DFT results

bond-order (force field) run on wurtzite CdSe in P63mc, no. 186, (11-20)-plane biaxial strain: +0.8% finished: atomic volume = 27.9 Å³ per atom [experiment: unstrained CdSe (P63mc): volume = 28.05 Å³/atom (diffraction)]
DFT (r2SCAN) run on tetragonal scandium lead tantalum oxide (ScPb2TaO6) in P4/mmm, no. 123, starting from the P4/mmm structure finished: calculated lowest direct bandgap = 2.450 eV
DFT (LDA) run on monoclinic tantalum tungsten titanium carbide (Ta4WTi2C7) in Cm, no. 8, (001)-plane biaxial strain: -2.4% finished: calculated bandgap = 0.00 eV
Stillinger-Weber (force field) run on rhombohedral Cd2STe in R3m, no. 160 finished: bulk elastic modulus = 49 GPa
DFT (PBE) run on tetragonal copper cadmium nitride (Cu2Cd2N) in P4/mmm, no. 123 finished: density of states within about 0.2 eV of the Fermi energy = 0.367 states/eV per atom
DFT (PBEsol) run on orthorhombic indium aluminum phosphide (In2Al3P5) in Imm2, no. 44 finished: E_form = -0.42 eV per atom
r2SCAN+rVV10 run on trigonal Pt3SSe5 in P3m1, no. 156 (remark: doubtful: it includes the strain energy of another functional's geometry) finished: E_form = -0.44 eV per atom
SevenNet-0 (machine-learned potential) run on orthorhombic tungsten niobium chromium nitride (WNbCrN3) in Imm2, no. 44 (remark: without LO-TO splitting) finished: highest-frequency Γ mode without LO–TO splitting = 612 cm⁻¹
DFT (PBE) run on trigonal zirconium titanium nitride (ZrTi2N3) in P-3m1, no. 164, under uniaxial strain of -1.5% in the [0001] direction finished: ⟨ε_⊥⟩ = 0.454 %
DFT (PBEsol) run on orthorhombic Fe-Co compound Fe4Co in Fmmm, no. 69 (remark: doubtful) finished: density of states within about 0.2 eV of the Fermi energy = 1.002 states/eV per atom
DFT (PBEsol) run on eta-Hf3N2 in R-3m finished: atomic volume = 13.6 Å³ per atom
DFT (PBE) run on Mn3Ru2Ge3 in Cmcm finished: maximum local spin moment = 3.520 Bohr magnetons
SevenNet-0 (machine-learned potential) run on tetragonal Ta-Rh-Ru compound TaRhRu2 in P4/mmm, no. 123 finished: elastic stiffness coefficient c44 = 34.11 GPa, ν_H = 0.429, polycrystalline longitudinal sound velocity = 4.898 km s⁻¹, transverse sound velocity v_t of the polycrystalline aggregate = 1.721 km s⁻¹, θ_D from elastic constants = 236.8 K
DFT (PBE) run on Zr2Co2BiSb in R3m (remark: without LO-TO splitting) finished: highest-frequency Γ mode without LO–TO splitting = 238 cm⁻¹
HSEsol run on trigonal SnSSe in P3m1, no. 156, P3m1 ordering, 40% unlike pairs finished: calculated bandgap = 1.46 eV [experiment: SnSSe (alloy, P-3m1): band gap = 1.59 eV (nanostructure, diffuse reflectance)]
SevenNet-l3i5 (machine-learned potential) run on Ba2ZrPbO6 in P4/mmm, +1.2% biaxial strain in the (001) plane (remark: without LO-TO splitting) finished: highest-frequency Γ mode without LO–TO splitting = 653 cm⁻¹
PBE+D3(BJ) run on 1T-HfSe2 in P-3m1, no. 164, (0001)-plane biaxial strain: +0.75% finished: atomic volume = 24.5 Å³ per atom
DFT (r2SCAN) run on orthorhombic Nb-Al compound NbAl in Cmme, no. 67, in the unit cell of WAl finished: mean nearest-neighbor separation = 2.671 Å, Nb-site bond length averaged over the 14 nearest neighbours = 2.941 Å
rev-vdW-DF2 run on hexagonal tungsten molybdenum telluride (WMoTe4) in P-6m2, no. 187, (0001)-plane biaxial strain: -3% finished: energy difference ΔE with respect to the unstrained lattice = 23.71 meV/atom, mean in-plane stress σ_∥ (positive = tensile) = -5.056 GPa
SCAN run on orthorhombic Sn2SbVO6 in Pmm2, no. 25, in the unit cell of Pb2SbVO6 finished: density of states within about 0.2 eV of the Fermi energy = 0.157 states/eV per atom, spin polarization near the Fermi level = 66.96 %, maximum local spin moment = 1.202 Bohr magnetons
CHGNet 0.3.0 (machine-learned potential) run on LaAgGe2O6 in P4/mmm, at 8 GPa finished: atomic volume = 11.0 Å³ per atom
GFN1-xTB (tight binding) run on Ga3AlN4 in P3m1, -2.25% uniaxial strain along [0001] finished: atomic volume = 12.7 Å³ per atom
DFT (LDA) run on monoclinic GeSi5C5Sn in Cm, no. 8 finished: E_form = 0.24 eV per atom
PET-OMAD-S+D3(BJ) (machine-learned potential) run on trigonal Sb2Te2ClI in P3m1, no. 156 (remark: without LO-TO splitting) finished: highest-frequency Γ mode without LO–TO splitting = 204 cm⁻¹
DFT (PBEsol) run on monoclinic scandium aluminum nitride (Sc3AlN4) in C2/m, no. 12, (001)-plane biaxial strain: -1.6% finished: atomic volume = 10.3 Å³ per atom
SevenNet-l3i5 (machine-learned potential) run on tetragonal GeGaSbS4 in I-4m2, no. 119 (remark: without LO-TO splitting) finished: highest-frequency Γ mode without LO–TO splitting = 290 cm⁻¹
PET-MAD-S 1.6+D3(BJ) (machine-learned potential) run on triclinic tantalum niobium phosphide (TaNbP2) in P1, no. 1 finished: bulk elastic modulus = 173 GPa
DFT (PBE) run on tetragonal Mn-Fe-Pd compound Mn2FePd9 in P4/mmm, no. 123, in the unit cell of Mn2FeNi9 finished: total magnetic moment per atom = 0.99 μB/atom
PBE+D3(BJ) run on BSb in F-43m finished: average high-frequency dielectric constant = 11.19, static refractive index n(0) averaged over directions = 3.345, birefringence Δn (n_e − n_o) = 0.000
PET-OMat-S (machine-learned potential) run on monoclinic copper zinc sulfide (CuZnS2) in C2/m, no. 12 (remark: without LO-TO splitting) finished: highest-frequency Γ mode without LO–TO splitting = 319 cm⁻¹
DFT (r2SCAN) run on Sc2InN3 in P-3m1, on the lattice of Sc2GaN3 finished: static relative permittivity = 29.0
DFT (LDA) run on CsHgSbSe3 in Cmc21 finished: atomic volume = 29.7 Å³ per atom